crystal & space group & system & theory & remark & result & measured \\
\hline
Au5 Cr2 Pt1 & I4/mmm & - & DFT-PBEsol & - & lowest zone-centre optic mode frequency (negative when imaginary) 61.35 cm⁻¹ & - \\
Cd2La2Sb2N & I4/mmm & - & DFT (r2SCAN) & - & density ρ 6.945 g/cm³; nearest-neighbor distance averaged over all atoms 2.630 Å; a-axis lattice constant 4.747 Å; cell parameter along the c axis 16.13 Å; ⟨d$_{NN}$⟩ (Cd site, 2-fold coordination) 2.373 Å & - \\
ordered SrSi$_{0.5}$Ge$_{0.5}$O$_{3}$ & P2$_{1}$ & - & DFT-PBEsol & - & static relative permittivity 11.0 & - \\
SnCGeSi5 & Pmm2 & - & WC & - & DOS within ~0.4 eV of E$_{F}$ 0.105 states/eV per atom & - \\
ordered Zr$_{0.5}$Ti$_{0.5}$S$_{2}$Br$_{2}$ & C2 & - & MACE-MPA-0+D3(BJ) (machine-learned potential) & - & volume 24.7 A^3/atom & - \\
V2PdCu & P4/mmm & - & DFT-PBEsol & - & volume 12.9 A^3/atom & - \\
Pd5 Te1 Y1 & P4/mmm & - & DFT-PBEsol & - & volume 17.8 A^3/atom & - \\
ordered Ga$_{0.5}$Al$_{0.5}$P$_{0.75}$Sb$_{0.25}$ & C2 & - & DFT (r2SCAN) & - & volume 22.3 A^3/atom & - \\
ordered Mg$_{0.25}$Zn$_{0.25}$Cd$_{0.5}$Te & Cm & - & DFT (r2SCAN) & - & static relative permittivity 9.8 & - \\
cubic BaSi$_{2}$ & - & +0.5% uniaxial deformation along [001] & GW (G₀W₀@r2SCAN) & doubtful & computed band gap 0.33 eV & unstrained BaSi2 (Pnma): band gap 1.3 eV \\
ordered Sn$_{0.5}$Ge$_{0.5}$S$_{2}$ & I$\bar{4}$ & - & DFT-PBEsol & - & C13 18.80 GPa; C33 32.00 GPa; C44 18.27 GPa; ν$_{VRH}$ 0.249; longitudinal acoustic velocity (polycrystalline average) 2.939 km s⁻¹; aggregate shear-wave velocity V$_{S}$ 1.698 km s⁻¹ & - \\
Al1 Mo2 Rh1 & Pmmm & - & DFT-PBEsol & without LO-TO splitting & highest optical phonon frequency at Γ 348 cm⁻¹ & - \\
Sn5GeSi4 & Imm2 & - & TASK & - & direction-averaged hole mass m$_{h}$ (harmonic mean) 0.116 m0 & - \\
Ba1 Bi1 F1 Mg1 & P4/nmm & - & hybrid DFT (HSE06) & - & computed band gap 1.53 eV & band gap 0.9 eV (LaOAgS-type (1111) tetragonal, powder, diffuse reflectance) \\
Au1 Cu1 O4 Sr2 & P4/mmm & - & optB86b-vdW & - & DOS within ~0.2 eV of E$_{F}$ 0.832 states/eV per atom; max. atomic spin moment m$_{s}$ 0.009 μ_B & - \\
β-cristobalite SiO2 & I-42d & +1.5% biaxial strain in the (110) plane & evGW@r2SCAN & - & computed E$_{g}$^dir 10.02 eV & unstrained SiO2 (P42/mnm): optical gap 8.75 eV (single crystal, 290 K, optical absorption threshold) \\
ordered Zn$_{0.25}$Cd$_{0.75}$Te & P3m1 & - & r2SCAN+D3(BJ)-ATM & - & direction-averaged hole mass m$_{h}$ (harmonic mean) 0.257 m0 & - \\
ordered Hg$_{0.5}$Zn$_{0.5}$S & Pna2$_{1}$ & +2% biaxial strain parallel to (001) & hybrid DFT (HSE06) & - & longest Zn bond length in the first coordination shell 2.389 Å; ε$_{zz}$ (z normal to the (001) plane) -1.385 % & - \\
Ba2 Ga4 In1 Mg1 Zn2 & C222 & -1% biaxial strain parallel to (001) & DFT-PBEsol & doubtful & DOS within ~0.2 eV of E$_{F}$ 0.421 states/eV per atom & - \\
Cu1 Pt1 Ti1 W1 & Pmmm & - & hybrid DFT (HSE06) & - & DOS within ~0.2 eV of E$_{F}$ 0.530 states/eV per atom; average Fermi velocity 5.046 10⁵ m/s & - \\
Rh5 W3 & Amm2 & - & hybrid DFT (HSE06) & - & volume 14.2 A^3/atom & - \\
CdGe3C2 & P3m1 & at 5 GPa & WC & - & DOS within ~0.2 eV of E$_{F}$ 0.256 states/eV per atom & - \\
ordered Sc$_{0.8}$Ga$_{0.2}$N & Immm & - & DFT (r2SCAN) & - & volume 11.1 A^3/atom & - \\
Cu5 Ga1 & Cmmm & +2% biaxial strain parallel to (001) & HSEsol & - & lowest zone-centre optic mode frequency (negative when imaginary) 121.6 cm⁻¹ & - \\
4H-SnS2 & P63mc & - & rev-vdW-DF2 & - & directionally averaged lattice thermal conductivity κ$_{L}$ at 300 K 8.971 W/m·K; phonon thermal conductivity κ$_{ph}$ in the plane normal to c at 300 K 12.53 W/m·K; κ$_{ph}$ ∥ c at 300 K 1.860 W/m·K; mean phonon thermal conductivity κ$_{ph}$ at 300 K, excluding phonon-isotope scattering 9.148 W/m·K & SnS2 (P-3m1): thermal conductivity 3.45 W/(m K) (nanostructure, 16 nm, in the basal plane, 295 K, microfabricated thermoelectric measurement platform) \\
Al4 Ir1 & R$\bar{3}$m & - & r2SCAN+rVV10 & - & volume 15.2 A^3/atom & - \\
C1 Fe3 Pd1 & Pm$\bar{3}$m & - & AM05+SOC & - & DOS within ~0.2 eV of E$_{F}$ 1.093 states/eV per atom; max. atomic spin moment m$_{s}$ 2.434 μ_B; maximum absolute site-resolved orbital moment m$_{orb}$ 0.061 μ_B & - \\
Ta3NbMo2 & P4/mmm & - & SevenNet-0 (machine-learned potential) & - & incompressibility 230 GPa & - \\
InGa2Sb2As & Imm2 & - & TASK & - & direction-averaged hole mass m$_{h}$ (harmonic mean) 0.084 m0 & - \\
Be1 Li1 Sb1 & P4/nmm & - & DFT-PBEsol & - & lowest zone-centre optic mode frequency (negative when imaginary) 59.83 cm⁻¹ & - \\
LaNi2P2 & I4/mmm & - & DFT-PBEsol & - & phonon contribution to the basal-plane electrical resistivity at 300 K 28.13 uOhm cm; phonon-induced electrical resistivity in the c direction at 300 K 17.24 uOhm cm; EPC constant λ 0.336; mean free path of electrons at 300 K 7.704 nm & resistivity 152 μΩ cm (polycrystal, 300 K, four-probe ac) \\
ordered Mg$_{0.5}$Zn$_{0.5}$Te & I$\bar{4}$2d & -0.5% biaxial strain parallel to (110) & hybrid DFT (HSE06) & - & a-axis lattice constant 6.321 Å; cell parameter along the c axis 12.48 Å; density ρ 4.594 g/cm³; nearest-neighbor distance averaged over all atoms 2.694 Å; smallest first-neighbour distance of zinc 2.663 Å; longest Zn bond length in the first coordination shell 2.668 Å & - \\